Calculated properties

optB88-vdW predicts that LaCo4Zn (P-6m2) has a magnetic moment per atom of 0.70 Bohr magnetons per atom.
LDA gives a neutral Hf vacancy in HfZr2Se6 (P-3m1) (36-atom cell) (remark: doubtful) a total spin moment per cell of 0.008 μB.
PBEsol predicts that a neutral missing Pt atom in LiCdPtSn (F-43m) (32-atom host supercell, chemical potentials taken from the elemental phases) has an E_form of 1.76 eV.
SevenNet-0+D3(BJ) (machine-learned potential) gives neutral antisite S on the W sublattice in WMoS2Se2 (P3m1) (24-atom host supercell, chemical potentials taken from the elemental phases) an E_form of 3.90 eV.
PBEsol gives HfSn2GeO8 (Pmmm) an E_f of -2.19 eV per atom.
WC gives an Al substitutional on Si in willemite-II Si3N4 (I-43d) (x_Al = 8.33%) a total spin moment per cell of 1 μB and a largest local spin magnetic moment μ_spin of 0.101 μB.
PET-OMat-S (machine-learned potential) gives an In substitutional on Si (site 2 of 2) in Ba2AgSi3 (Fddd) (1 in every 12 substituted) a substitutional energy of 0.51 eV.
In the lab, WSSe (R3m) shows an optical gap of 1.77 eV (film, 1 layer, 295 K, micro-photoluminescence peak). PBEsol+D3(BJ)-ATM gives a two-dimensional crystal of WSSe (R3m) (5 layers thick) a calculated energy gap of 0.00 eV.
PBEsol predicts that a (100)-oriented Si3GeSn2 surface (Imm2) (slab thickness 4.1 Å, H-passivated) has an ionization energy of 4.84 eV.
Experiment gives SnS2 (P-3m1) an electron affinity of 4.24 eV. HSE06@PBE predicts that a two-dimensional crystal of 4H-SnS2 (P6_3mc) (3 layers thick) has an electron affinity χ of 5.10 eV.
Measurements on Al2O3 (corundum, R-3c) find a formation enthalpy of -1675.7 kJ/mol (single crystal, 298.15 K, combustion calorimetry). PBE gives theta-Al2O3 (remark: doubtful: it includes the strain energy of another functional's geometry) an E_f of -2.99 eV per atom.
PBE+D3(BJ) gives the (110) surface of Hg2SeTe (Pmc21) (7.8 Å film) an electron affinity χ of 4.43 eV.